compound	symmetry	case	observed	functional	remark	result
LaMoN3	Pmc2_1	-	-	r²SCAN+SOC	-	volume 13.4 Å³ per atom
HfPtSSe3	P3m1	-	-	r²SCAN	-	computed smallest direct gap 1.279 eV
RbBrF2	P63/mmc	-	-	BLYP	doubtful: it relaxed to a cell whose proportions differ from the given one's by over 8%; without LO-TO splitting	top optical phonon 476 cm⁻¹
wurtzite BAs	P6_3mc	-3% uniaxial strain along [0001]	unstrained BAs (cubic (zinc blende), F-43m): band gap = 1.82 eV (single crystal, 300 K, UV-visible absorption)	CAM-B3LYP	-	computed band gap 4.50 eV
Hf3SnO8	P-43m	-	-	GGA-PBEsol	-	bulk modulus 239 GPa
Sr6STeSe4	C2/m	-	-	PET-MAD-S 1.6 (machine-learned potential)	without LO-TO splitting	top optical phonon 209 cm⁻¹
TaV2MoO6	R3	at 2.5 GPa	-	GGA-PBEsol	doubtful: it relaxed to a cell whose proportions differ from the given one's by over 8%; without LO-TO splitting	top optical phonon 672 cm⁻¹
Li7Zn	Fm-3m	-	-	r²SCAN	-	electron-phonon coupling constant λ 0.562; electrons' mean free path at 300 K 6.586 nm
ZnAlSiN3	P2_1	-	-	PET-MAD-S 1.6 (machine-learned potential)	-	lowest optical phonon at the zone centre (negative if imaginary) 157.6 cm⁻¹
NbRh3Ga2	P4/mmm	-	-	GGA-PBEsol	-	bulk modulus 229 GPa
AcAg2BS4	I222	-	-	HSE06	doubtful	computed band gap 1.54 eV
Ta2AlC	R-3m	-	-	HSE06	without LO-TO splitting	top optical phonon 713 cm⁻¹
Mn2CoGe	F-43m	+1.5% uniaxial strain along [001]	-	GGA-PBEsol	doubtful	volume 11.3 Å³ per atom
ScZr3	P4/mmm	on the lattice of YZr3	-	AM05	-	density of states within about 0.2 eV of the Fermi level 1.549 states/eV per atom; mean Fermi velocity 2.239 10⁵ m/s
CaPtGa6	P4/mmm	-	-	GGA-PBEsol	-	elastic constant C33 122.6 GPa; elastic constant C44 34.13 GPa; Poisson's ratio (Hill average) 0.329; longitudinal speed of sound in a polycrystal 4.017 km/s; transverse speed of sound in a polycrystal 2.028 km/s; elastic Debye temperature 255.3 K
PdNi2Ge4	R-3m	+4.5% biaxial strain in the (0001) plane, other dimensions held	-	r²SCAN	without LO-TO splitting	top optical phonon 240 cm⁻¹